Task: estimate the PBE result for tetragonal HfZrO₄ (I4̄m2, no. 119).
Answer: lowest optical phonon at the zone centre (negative if imaginary) 127.1 cm⁻¹ and mean electronic relative permittivity 4.258

Q: What does PBE+U give for hexagonal SnMn₃BaO₉ (P6̄c2, no. 188)?
A: The magnetic moment is 0.64 μB per atom.

Task: estimate the PBEsol result for rhombohedral Sn₂NiPtHf₂ (R3m, no. 160) (+1.5% biaxial strain in the (0001) plane).
Answer: lattice constant a 4.434 Å, lattice constant c 21.16 Å, density 11.73 g/cm³, mean distance to the nearest neighbour 2.639 Å, shortest distance from Pt to its first shell of neighbours 2.712 Å and longest distance from Pt to its first shell of neighbours 2.734 Å

Q: What does PET-OMat-S (machine-learned potential) give for monoclinic CoSc₃BC₃ (Cm, no. 8) (-0.75% uniaxial strain along [100])?
A: The volume is 11.5 Å³ per atom.

Q: What does PBEsol give for monoclinic MoNb₂HfN₄ (P2/m, no. 10) (+2% biaxial strain in the (001) plane)?
A: The lattice constant a is 5.138 Å, the lattice constant b is 2.984 Å, the lattice constant c is 5.724 Å, the density is 9.771 g/cm³, the mean distance to the nearest neighbour is 2.224 Å and the shortest distance from Nb to its first shell of neighbours is 2.226 Å.

Task: estimate the SevenNet-0 (machine-learned potential) result for trigonal Ga₂BAs₃ (P3m1, no. 156) (at 1.5 GPa).
Answer: volume 19.5 Å³ per atom

Task: estimate the PBE result for HfO2 (P42/nmc) (remark: doubtful: it includes the strain energy of another functional's geometry).
Answer: formation energy -3.56 eV per atom
Experimentally, HfO2 (monoclinic, P21/c) has a formation enthalpy of -1144.7 kJ/mol (298 K).

Task: estimate the r2SCAN result for monoclinic MoWGe₂Si₂ (Cm, no. 8) (+1.2% biaxial strain in the (010) plane).
Answer: volume 14.5 Å³ per atom

Task: estimate the PBE result for monoclinic NbTaN₂ (Cm, no. 8).
Answer: density 11.46 g/cm³, mean distance to the nearest neighbour 2.231 Å, lattice constant a 10.24 Å, lattice constant b 5.912 Å, lattice constant c 7.723 Å and β of the conventional cell 131.5 °

Q: What does r2SCAN give for monoclinic VMgAsO₆ (Cm, no. 8) (-0.75% uniaxial strain along [001]) (remark: doubtful)?
A: The hole mass (harmonic mean over directions) is 4.269 m_e.

Task: estimate the PET-OMat-S (machine-learned potential) result for Pb3C2Ge (P63mc) (remark: without LO-TO splitting).
Answer: highest zone-center phonon 447 cm⁻¹

Q: What does LDA give for BaSrHfTiO6 (Pmm2) (-3% biaxial strain in the (001) plane)?
A: The volume is 12.4 Å³ per atom.

Task: estimate the rev-vdW-DF2 result for CoAgTe4 (P2/m) (-0.75% biaxial strain in the (001) plane).
Answer: density of states within about 0.2 eV of the Fermi level 0.582 states/eV per atom, energy relative to the unstrained cell 0.824 meV/atom and mean in-plane stress, positive in tension -0.683 GPa

Task: estimate the PET-OMat-S (machine-learned potential) result for orthorhombic Sn₂FeMn₅ (Amm2, no. 38).
Answer: volume 13.9 Å³ per atom

Q: What does HSE06 give for tetragonal SiGe₃ (P4̄m2, no. 115)?
A: The theoretical band gap is 0.77 eV.

Task: estimate the GLLB-SC result for a 2D sheet of Sn₃S₄Se₂ (+1% biaxial strain in its plane).
Answer: theoretical band gap 2.05 eV

Task: estimate the PET-MAD-S 1.6 (machine-learned potential) result for tetragonal Mg₅Se₄Te (I4̄m2, no. 119) (remark: without LO-TO splitting).
Answer: highest zone-center phonon 326 cm⁻¹

Q: What does PBEsol give for tetragonal InZnY₆C₂ (P4/mmm, no. 123)?
A: The volume is 22.8 Å³ per atom.

Task: estimate the PBEsol result for rhombohedral Fe₂ScY₄Mg (R3̄m, no. 166).
Answer: density of states within about 0.2 eV of the Fermi level 1.707 states/eV per atom, spin polarisation near the Fermi level -47.01 % and largest spin moment on one atom 2.368 μB

Task: estimate the PBEsol result for monoclinic FeLi₂S₃ (C2/m, no. 12).
Answer: magnetic moment 0.33 μB per atom

Q: What does HSE06 give for tetragonal ScLiBa₂O₄ (P4/mmm, no. 123) (-0.5% biaxial strain in the (001) plane)?
A: The theoretical band gap is 3.13 eV.

Task: estimate the SevenNet-0 (machine-learned potential) result for hexagonal Pd₅Ca (P6/mmm, no. 191) (-0.8% biaxial strain in the (0001) plane).
Answer: volume 18.4 Å³ per atom
In experiments on unstrained Pd5Ca (P6/mmm), the volume is 16.15 Å³/atom (diffraction).

Q: What does MACE-MPA-0+D3(BJ) (machine-learned potential) give for La2ZnPbO6 (P4/mmm) (remark: without LO-TO splitting)?
A: The highest zone-center phonon is 797 cm⁻¹.

Task: estimate the PBEsol+D3(BJ) result for rhombohedral Na₂HCl (R3̄m, no. 166) (-0.5% biaxial strain in the (10-10) plane) (remark: without LO-TO splitting).
Answer: highest zone-center phonon 710 cm⁻¹